When a (10-11) film of Ti2O (dititanium monoxide) (roughly 11 Å in thickness, outermost Ti sites occupied by Co) is calculated with PBE, the electron work function is 4.26 eV. We ran MACE-MPA-0 (machine-learned potential) on a N-on-C substitution (next to 6 Nb) in Nb3ZrC4 (space group R-3m) (sublattice concentration 1/16) and found that its energy of substitution is -1.09 eV. When a neutral Ba monovacancy (site 1 of 2) in 6H-Ru2CaBa3O9 (30-atom cell, μ_i = μ_i(pure element)) is calculated with PET-OMat-S (machine-learned potential), the formation energy is 6.24 eV. We ran r2SCAN on a Ga-on-Ni substitution (next to 2 Cu and 6 Sn) in Sn4CuAuNi2 (space group P2/m) (sublattice concentration 1/8) and found that its density of states within about 0.4 eV of the Fermi energy is 0.378 states/eV per atom. When the (11-20) facet of wurtzite magnesium telluride (13.7 Å thick) is calculated with r2SCAN, the surface energy γ is 0.35 J/m². When the (11-20) facet of CdHgSTe (space group R3m) (8.9 Å thick) is calculated with PBE, the ionization energy is 5.40 eV. When a sheet of Zr2N2ClBr (space group R3m) (2 layers) is calculated with LDA (remark: doubtful), the ionization energy is 5.96 eV. When neutral H at an interstitial site in ordered Hf0.75Zr0.25O2 (space group I-42m) (24-atom cell, μ_i = μ_i(pure element)) is calculated with MACE-MPA-0+D3(BJ) (machine-learned potential), the formation energy is 0.63 eV. We ran PW91 on β-iron monoboride (space group Pnma) (remark: doubtful: it includes the strain energy of another functional's geometry) and found that its ΔE_f is -0.35 eV per atom. Experimentally, it has a formation enthalpy of -71.1 kJ/mol (298 K). We ran PBE on a neutral Cu antisite on the In site in AlInCu2O4 (space group P-3m1) (calculated in a cell of 32 atoms) (remark: doubtful) and found that its net spin magnetization integrated over the cell is 0.125 μB and its largest local magnetic moment (spin contribution) is 0.064 μB. We ran PET-OMat-S (machine-learned potential) on Si4Ge3C (space group P-43m) and found that its bulk modulus K is 91 GPa. When the (100) facet of Ag2Se (disilver selenide) (space group Cmcm) (6.8 Å thick) is calculated with HSE06@PBE, the computed E_g^dir is 1.933 eV. As measured, bulk Ag2Se (P212121) has a band gap of 0.2 eV (polycrystal). When neutral Cu at an interstitial site in ordered W0.75Mo0.25Se2 (space group P-6m2) (calculated in a cell of 36 atoms) is calculated with vdW-DF-cx (remark: doubtful), the net spin magnetization integrated over the cell is 0.219 μB and the largest local magnetic moment (spin contribution) is 0.021 μB. When Cd2Mg2SeTe3 (space group Amm2) is calculated with PBE, the unit-cell parameter a is 4.561 Å, the unit-cell parameter b is 9.141 Å and the unit cell dimension c is 12.85 Å. When a sheet of GaTe is calculated with r2SCAN, the E_vac − E_CBM is 3.70 eV. We ran PBEsol on rutile molybdenum(IV) oxide and found that its largest local magnetic moment (spin contribution) is 1.756 μB. When a sheet of HfSeTe (space group P3m1) (1 layer) is calculated with PET-MAD-S 1.6 (machine-learned potential) (remark: doubtful: it includes the strain energy of another functional's geometry), the ΔE_f is -1.24 eV per atom. We ran PBE on Hf2SnBaO6 (space group P4/mmm) and found that its unit-cell parameter a is 4.167 Å, its unit cell dimension c is 8.330 Å, its theoretical density is 8.140 g cm⁻³, its average nearest-neighbor distance ⟨d_NN⟩ is 2.249 Å and its avg. distance from Sn to its 12 NNs is 2.939 Å. When MnPtNi6 (space group P4/mmm) is calculated with PBE, the atomic volume is 11.8 Å^3/atom. We ran PBE+D3(BJ) on Sb2SeSI2 (space group Pmc2_1) and found that its computed energy gap is 1.31 eV. We ran PBEsol on a neutral In-on-As antisite (next to 2 Al, 1 Ga and 1 In) in In2AlGaAs3Sb (space group Pm) (32-atom cell) and found that its mean outward displacement of first-shell atoms from the defect site is 0.101 Å and its largest displacement of a host atom is 0.203 Å. When the (110) facet of NaTl (sodium thallide) (space group Pm-3m) (13.6 Å thick) is calculated with vdW-DF2 (remark: doubtful: it includes the strain energy of another functional's geometry), the surface energy γ is 0.37 J/m². When a neutral W monovacancy in W2NbCN2 (space group P-6m2) (calculated in a cell of 24 atoms) is calculated with PBE+rVV10L (remark: doubtful), the density of states within about 0.4 eV of the Fermi energy is 0.237 states/eV per atom. When a B-on-Zn substitution in InZnScO4 (space group R3m) (sublattice concentration 1/4) is calculated with PBEsol (remark: doubtful), the net spin magnetization integrated over the cell is 0.123 μB and the largest local magnetic moment (spin contribution) is 0.028 μB.